Calculated properties

DFT (r2SCAN) gives the (0001) surface plane of lonsdaleite (C) (P6_3/mmc, hexagonal) (6.2 Å film, hydrogen-capped) an E_surf with the bulk solid and H2 molecules as reference states of -1.021 J/m².
DFT (PBEsol) gives a (110)-oriented film of NiAl (about 12 Å thick, with Fe for the outermost Al) a vacuum work function of 4.8 eV.
PBE+D3(BJ) gives γ-GaSe (R3m) a lattice parameter a of 3.773 angstrom, a cell length c of 23.77 angstrom, a volumetric mass density of 5.056 g/cc, an average distance from each atom to its closest neighbor of 2.460 angstrom and an average interlayer distance d of 7.922 angstrom. When GaSe (R3m) is measured, a = 3.755, c = 23.92 Å (3-layer polytype). When GaSe (hexagonal, P63/mmc) is measured, the density is 5.03 g/cm³.
DFT (PBE) gives a neutral O interstitial in CaHgBi (F-43m) (24-atom cell) a N(E) within ~0.4 eV of E_F of 0.451 states/eV per atom.